[DFT-PBEsol] (1 1 0)-oriented half-Heusler TiFeSb surface, t_film = 10.4 Å: mean density of states in a window of roughly ±0.2 eV centred on E_F = 1.037 states/eV per atom, degree of spin polarisation around E_F = -8.10 %, largest single-site spin moment (m_max) = 1.636 Bohr magnetons
[HSE06@PBE] (1 0 0)-oriented magnesium metasilicate surface (No. 12), t_film = 15.5 Å: calculated minimum direct energy gap = 5.127 eV [experimental value: bulk MgSiO3 (enstatite, Pbca): band gap = 8.8 eV (300 K, normal-incidence specular reflectance)]
[revPBE] NbCo3 (No. 123), Pt substitutional on Co (site 1 of 2), biaxial ε_∥ = -2% on (001), 16.7% Pt: mean density of states in a window of roughly ±0.4 eV centred on E_F = 0.738 states/eV per atom, degree of spin polarisation around E_F = -38.67 %, total magnetization of the cell = 2.455 Bohr magnetons, largest single-site spin moment (m_max) = 0.700 Bohr magnetons
[PET-OMat-S (machine-learned potential)] iron (No. 225): bulk modulus K = 108 GPa [experimental value: Fe (Im-3m): bulk modulus = 170 GPa (isothermal)]
[DFT-PBEsol] CdZnIn4O8 (No. 216), neutral In self-interstitial, 28-atom simulation cell: displacement d_max of the most displaced host atom = 1.709 Å
[DFT-PBEsol] zirconium nitride (No. 194), O substitutional on N, 1/18 substitution (remark: doubtful: it includes the strain energy of another functional's geometry): ΔE_sub = -1.4 eV
[DFT-r2SCAN] (11-20)-oriented Al5PAs3Sb surface (No. 160), t_film = 4.0 Å: surface energy σ = 0.6 J m-2
[BLYP] Y3Pd4 (No. 148), neutral missing Pd atom (site 1 of 3), 28-atom cell, Pd-rich growth conditions (remark: doubtful: it includes the strain energy of another functional's geometry): formation energy = 1.4 eV
[DFT-PBEsol] rock-salt lead telluride (No. 225), neutral missing Pb atom, 32-atom cell, Te-rich growth conditions: formation energy = 1.5 eV
[DFT-HSE06] indium monotelluride (No. 194), sheet, 2-layer slab: calculated minimum direct energy gap = 1.730 eV [experimental value: InTe (P63/mmc): band gap = 1.8 eV (film, 2 layers, scanning tunnelling spectroscopy)]
[r2SCAN+D3(BJ)] Al3PAs2 (No. 156), neutral As-on-P antisite defect, 24-atom cell, chemical potentials of the pure elements (remark: doubtful: it includes the strain energy of another functional's geometry): formation energy = 0.2 eV
[DFT-PBEsol] AgCuAl (No. 44), neutral missing Ag atom, 27-atom simulation cell: mean density of states in a window of roughly ±0.4 eV centred on E_F = 0.250 states/eV per atom
[HSEsol] Ga6AlInN8 (No. 8): calculated band gap = 2.7 eV
[PET-MAD-S 1.6 (machine-learned potential)] (0 1 0)-oriented orthorhombic dimolybdenum carbide surface, t_film = 12.1 Å: surface energy σ = 3.1 J m-2
[DFT (LDA)] InGaAl2Se6 (Cm): calculated largest gap near E_F = 1.239 eV, calculated energy of the lowest unoccupied state relative to the highest occupied state = 1.239 eV
[DFT-PBE] VCoNiSi3 (R3m) (remark: doubtful): directional harmonic mean hole mass ⟨1/m_h*⟩⁻¹ = 1.512 m₀